Calculated properties

| compound | symmetry | functional | result | measured |
|---|---|---|---|---|
| CdAs2O6 | P-31m | DFT-PBE | cell volume per atom 11.6 Å^3/atom | volume = 10.91 Å³/atom (293 K, diffraction) |
| TlAgBaC₃S₂ | No. 164 | r²SCAN+rVV10 | ΔH_f -0.69 eV per atom | - |